Calculated properties

LDA gives a neutral Sb vacancy in NiSb2O4 (P42/mbc) (28-atom cell) (remark: not the ground state) a net spin moment of the cell of 5.01 μB and a largest spin moment on one atom of 0.997 μB.

LDA gives a (311)-oriented copper surface (14.0 Å film) (remark: doubtful: it includes the strain energy of another functional's geometry) a surface energy of 2.12 J/m². When Cu (Fm-3m) is measured, the mean surface energy is 1.67 J/m² (solid-vapour, used for boundary data at 1065 C).

PBE gives a neutral Ga interstitial in GaAl5N6 (Cm) (36-atom cell) (remark: doubtful) a net spin moment of the cell of 0.481 μB and a largest spin moment on one atom of 0.034 μB.

PBE gives a neutral Si vacancy (site 1 of 4) in SiGe (P3m1) (32-atom cell, Si-rich) (remark: doubtful) a defect formation energy of 2.31 eV.

HSE06@PBE predicts that a nanosheet of zinc(II) chloride (P4_2/nmc, No. 137) (5 layers) has an ionization potential of 8.74 eV.

PBE gives Ta substituting for Ti in rock-salt TiN (Fm-3m) (1 in 16) a substitution energy of 1.53 eV.

WC predicts that a (111)-oriented gold surface (9.6 Å film) (remark: doubtful: it includes the strain energy of another functional's geometry) has a surface energy of 1.04 J/m². When Au (Fm-3m) is measured, the mean surface energy is 1.4 J/m² (solid-vapor).

LDA gives the (11-20) surface of ZrTi2 (P-6m2) (11.7 Å film) a work function of 4.41 eV.

revPBE+D3(BJ) predicts that Cl(Te) (site 1 of 3) in a sheet of BiSb3S3Te3 (1 in 6) (remark: doubtful) has a work function of 3.90 eV.

PBEsol gives a (11-20)-oriented PtAu surface (P-6m2, No. 187) (5.6 Å film) a work function of 5.31 eV.

revPBE+D3(BJ) gives Ga substituting for Zn in Li6ZnO4 (P42/nmc) (1 in 4) (remark: doubtful: it includes the strain energy of another functional's geometry) a substitution energy of 1.32 eV.

PBE predicts that wurtzite indium monophosphide (P6_3mc, No. 186) has a lattice constant a of 4.206 Å and a lattice constant c of 6.901 Å. Measurements on InP (P63mc) find a = 4.142, c = 6.801 Å (nanostructure, X-ray diffraction).

LDA predicts that a (100)-oriented ScNbSi2 surface (Pmn2_1, No. 31) (5.5 Å film) has a work function of 3.82 eV.

SevenNet-l3i5 (machine-learned potential) predicts that the (010) surface of TaNb2C3 (Immm) (9.0 Å film) has a surface energy of 1.54 J/m².

vdW-DF-cx gives the (001) surface of RhGe (Pnma) (6.5 Å film) (remark: doubtful: it includes the strain energy of another functional's geometry) a surface energy of 1.87 J/m².

PBEsol predicts that a (10-10)-oriented Pd3PtTe4 surface (P-3m1, No. 164) (3.6 Å film) has a work function of 4.66 eV.